Co₃Al₂Si₃O₁₂ (space group Ia-3d); DFT-PBE; bulk modulus 159 GPa
Tl (space group P63/mmc); optB86b-vdW; bulk modulus 33 GPa; vs experimental value: bulk modulus 31 GPa (powder, 295 K, X-ray diffraction in a diamond-anvil cell)
rock-salt hafnium(IV) carbide (space group Fm-3m); r2SCAN0; bulk modulus 253 GPa; vs experimental value: bulk modulus 241 GPa (298 K)
gamma-Ni₃₁Si₁₂; DFT (LDA); bulk modulus 244 GPa
B1 rubidium chloride; MS2; bulk modulus 17 GPa; vs experimental value: bulk modulus 16.2 GPa (304 K)
cubic zirconium(III) nitride; rev-vdW-DF2; bulk modulus 260 GPa; vs experimental value: bulk modulus 216 GPa (single crystal, from measured single-crystal elastic constants)
zircon-type thulium(III) phosphate; B3LYP, Reuss's bound, as under hydrostatic pressure; bulk modulus 144 GPa; vs experimental value: bulk modulus 144 GPa (zircon, 300 K, high-pressure XRD)
W (space group Im-3m); AM05; bulk modulus 330 GPa; vs experimental value: bulk modulus 307 GPa
CaGeO3 perovskite (space group Pnma); PET-MAD, Reuss's bound at 300 K, on a structure that the potential relaxed and DFT didn't; bulk modulus 184 GPa; vs experimental value: bulk modulus 194 GPa (orthorhombic perovskite, single crystal, high-pressure single-crystal X-ray diffraction)
paraguanajuatite (bismuth triselenide); PBEsol, Reuss's bound, as under hydrostatic pressure; bulk modulus 27 GPa; vs experimental value: bulk modulus 32.9 GPa (powder, equation-of-state fit)
PbF2 (space group Fm-3m); RPBE; bulk modulus 57 GPa; vs experimental value: bulk modulus 63 GPa (cubic, 296 K, adiabatic)
MnWO4 (space group P2/c); rev-vdW-DF2, under hydrostatic pressure; bulk modulus 130 GPa; vs experimental value: bulk modulus 131 GPa (single crystal, high-pressure single-crystal diffraction of Macavei and Schulz)
B2 TmZn; rVV10; bulk modulus 66 GPa; vs experimental value: bulk modulus 70.7 GPa (300 K)
delta-titanium(III) nitride; OFR2; bulk modulus 300 GPa; vs experimental value: bulk modulus 318 GPa (rock-salt)
gadolinium hexaboride (space group Pm-3m); r2SCAN+D3; bulk modulus 182 GPa; vs experimental value: bulk modulus 190 GPa (single crystal, 298 K, X-ray compression)
orthorhombic lanthanum gallium oxide; BEEF-vdW; bulk modulus 148 GPa; vs experimental value: bulk modulus 165 GPa (second-order Birch-Murnaghan fit to published V-P data)
C15 NbCr₂; vdW-DF3-opt2; bulk modulus 241 GPa; vs experimental value: bulk modulus 229.4 GPa (experiment quoted from Chu et al. 1995)
spinel nickel(II) chromite (space group Fd-3m); DFT (LDA); bulk modulus 218 GPa; vs experimental value: NiCr2O4 (I41/amd): bulk modulus 183 GPa (powder, 300 K, synchrotron XRD in helium-loaded diamond-anvil cell)
rock-salt KCl (space group Fm-3m); DFT-PBE; bulk modulus 16 GPa; vs experimental value: bulk modulus 17.4 GPa (rocksalt, 293 K)
tetragonal spinel trimanganese tetroxide; DFT-PBEsol; bulk modulus 134 GPa; vs experimental value: bulk modulus 137 GPa (hausmannite, powder, isothermal, K' assumed 4, diamond anvil cell XRD)
bertrandite (Be₄Si₂O₇(OH)₂); r2SCANh; bulk modulus 77 GPa; vs experimental value: bulk modulus 70 GPa (bertrandite, single crystal, isothermal, static compression)
monoclinic CaSi₂O₅; PBE0; bulk modulus 180 GPa; vs experimental value: bulk modulus 178.2 GPa (titanite A2/a, isothermal, A2/a phase stable above about 0.2 GPa, K' fixed at 4, high-pressure X-ray diffraction)
O'3-sodium nickel dioxide (space group C2/m); revPBE+D3; bulk modulus 118 GPa; vs experimental value: bulk modulus 119.6 GPa (monoclinic Jahn-Teller distorted layered, 290 K, high-pressure neutron powder diffraction)
huanzalaite (magnesium wolframate); DFT (r2SCAN); bulk modulus 149 GPa; vs experimental value: bulk modulus 160 GPa (wolframite, powder, high-pressure x-ray diffraction)